First-principles data

Task: estimate the r²SCAN+D4 result for Cd3AsSe4I (P63mc).
Answer: E_form -0.55 eV atom⁻¹

Task: estimate the r2SCAN meta-GGA result for PaNiSi (P-6m2).
Answer: magnetic moment per atom 0.22 μB per atom

Task: estimate the r²SCAN+U+rVV10 result for VCrF5 (C2/c).
Answer: magnetic moment per atom 0.00 μB per atom
In the lab, it shows a saturation moment per atom of 0.123 μB.

Q: What does HSE06 hybrid DFT give for KPdF3 (Pnma)?
A: The mean atomic volume is 15.5 A^3/atom.

Q: What does r²SCAN+D4 give for BiF5 (P4/nbm)?
A: The magnetic moment per atom is 0.00 μB per atom.

Task: estimate the r2SCAN meta-GGA result for SnAuCuLi (P-3m1).
Answer: mean atomic volume 17.0 A^3/atom

Q: What does r²SCAN+rVV10 give for HfCrF6 (I4/mmm)?
A: The magnetic moment per atom is 0.00 μB per atom.

Q: What does r2SCAN meta-GGA give for Hg3AuCa4 (P4/mmm)?
A: The magnetic moment per atom is 0.00 μB per atom.

Task: estimate the DD-r²SCANH with spin-orbit coupling result for Tl2PdCl6 (Fm-3m).
Answer: theoretical band-gap energy 2.26 eV

Q: What does rev-vdW-DF2 give for Si3I8 (C2)?
A: The D_calc is 4.25 g/cm³ and the E_hull (compound itself excluded from the hull) is 168 meV atom⁻¹.

Q: What does r2SCAN meta-GGA give for Mg4CN4 (R-3m)?
A: The E_form is -0.76 eV atom⁻¹.

Q: What does r2SCAN meta-GGA give for Sn4Rh (C2/m)?
A: The D_calc is 7.84 g/cm³, the E_coh is 3.87 eV atom⁻¹ and the DOS(E_F) is 0.443 per eV per atom.

Task: estimate the r2SCAN meta-GGA result for ordered Ga0.75Al1.25O3 (R3).
Answer: D_calc 5.00 g/cm³, E_hull (compound itself excluded from the hull) 14 meV atom⁻¹ and E_coh 5.86 eV atom⁻¹

Task: estimate the r2SCAN meta-GGA result for GaEuGe (P-3m1).
Answer: magnetic moment per atom 0.00 μB per atom

Task: estimate the r2SCAN meta-GGA result for RaBaPb2O6 (Imm2).
Answer: magnetic moment per atom 0.00 μB per atom

Q: What does r2SCAN meta-GGA give for Bi2Ba2KO7 (I4mm)?
A: The magnetic moment per atom is 0.00 μB per atom.

Task: estimate the HSE06 hybrid DFT result for Cu2HgCl4 (P-42m).
Answer: theoretical band-gap energy 1.72 eV

Task: estimate the r2SCAN meta-GGA result for ordered Sc0.75In0.25N (Pm-3m).
Answer: magnetic moment per atom 0.00 μB per atom

Q: What does r²SCAN+rVV10 give for Cu2RbI3 (Cmcm)?
A: The E_form is -0.63 eV atom⁻¹.

Task: estimate the HSEsol result for AlNaTe2 (I-42d).
Answer: E_form -0.80 eV atom⁻¹

Q: What does r2SCAN meta-GGA give for Ga2BeNi3 (P4/mmm)?
A: The shear modulus μ is 52 GPa and the Young's modulus is 142 GPa.

Q: What does HSE06 hybrid DFT give for SrLi2As2 (I4/mmm)?
A: The theoretical band-gap energy is 0.21 eV.

Task: estimate the DFT (PBE) result for WS2 (P21/m).
Answer: mean atomic volume 22.0 A^3/atom
Experiment gives WS2 (R3m) a volume of 17.74 Å³/atom (diffraction).

Q: What does r2SCAN meta-GGA give for Ag2PdCl6 (Pnnm)?
A: The theoretical band-gap energy is 0.24 eV.

Q: What does HSE06 hybrid DFT give for IrTeI (P21/m)?
A: The theoretical band-gap energy is 1.42 eV.

Task: estimate the r2SCAN meta-GGA result for Ta2NaRbO6 (Fm-3m).
Answer: D_calc 7.40 g/cm³, E_hull (compound itself excluded from the hull) 33 meV atom⁻¹ and E_coh 6.32 eV atom⁻¹

Q: What does r2SCAN meta-GGA give for Fe2CrVO6 (R3)?
A: The theoretical minimum direct energy gap is 0.31 eV.

Q: What does r2SCAN meta-GGA give for MnScSi (Pnma)?
A: The theoretical band-gap energy is 0.00 eV.

Q: What does r2SCAN meta-GGA give for Na6(C2)(CN2)2 (C2/m)?
A: The D_calc is 2.13 g/cm³, the E_hull (compound itself excluded from the hull) is 61 meV atom⁻¹ and the E_coh is 4.36 eV atom⁻¹.

Q: What does r²SCAN+U+rVV10 give for Mn12F23 (Imm2)?
A: The size of the bipolar splitting is 1.18 eV.

Q: What does r2SCAN meta-GGA give for SnK2S3 (C2/m)?
A: The magnetic moment per atom is 0.00 μB per atom.

Task: estimate the r²SCAN+rVV10 result for GePN3 (Pna21).
Answer: E_form -0.33 eV atom⁻¹